DFT results

the RPA on formation and cohesion (on r²SCAN's orbitals) gives Li2InO2F in Pmmn (remark: from fcc In) a formation energy by the RPA of -2.34 eV per atom.
Measurements on RbScO2 (P63/mmc) find a volume of 14.63 Å³/atom (diffraction). r2SCAN meta-GGA predicts that RbScO2 in R-3m has a volume of 15 Å³/atom.
r²SCAN+D4 gives the (001) surface of Hf2Bi in C2/m a work function of 4.0 eV.
r2SCAN meta-GGA predicts that the (0001) surface of HfPdAs in P-62m has a surface energy of 1.0 J/m2.
r2SCAN meta-GGA gives LiUO3 in R3c a shear modulus of 59 GPa and a Young's modulus of 147 GPa.
r2SCAN meta-GGA gives the Th2TiAl3(20-25) surface in R-3m a surface energy of 1.6 J/m2.
r²SCAN linear response predicts that Ba3CrO5 in I4/mcm has a magnon bandwidth by linear response of 3 meV, a Curie-Weiss temperature by linear response of -3 K, a magnon speed by linear response of 1.44 km/s and a mean-field Néel temperature by linear response of 9.0 K.
In the lab, ZnSiP2 (I-42d) shows a smallest direct gap of 2.98 eV (chalcopyrite, A transition, pseudodirect material). HSE06 hybrid DFT predicts that chalcopyrite ZnSiP2 in I-42d has a calculated least direct gap of 1.98 eV.
r2SCAN meta-GGA gives Rb4HgS3 in Cc a calculated band gap of 2.2 eV.
r2SCAN meta-GGA gives Mg5In3 in Fmmm a density of 4.31 g/cm³, an energy above competing phases of 11 meV/atom, a cohesive energy of 2.09 eV/atom and a states at Fermi level of 0.33 per eV per atom.
As measured, Li3Bi (Fm-3m) has an ionisation energy of 3.6 eV (photoemissive threshold). r2SCAN meta-GGA predicts that the cubic Li3Bi(111) surface in Fm-3m has an ionization energy of 3.0 eV.
r2SCAN meta-GGA predicts that Zr4N3 in C2/m (partner: Al(111)) has a work of adhesion to Al(111) by r2SCAN of 2.24 J/m², a wetting ratio with Al(111) by r2SCAN of 1.19 and an energy of the interface with Al(111) by r2SCAN of 0.76 J/m².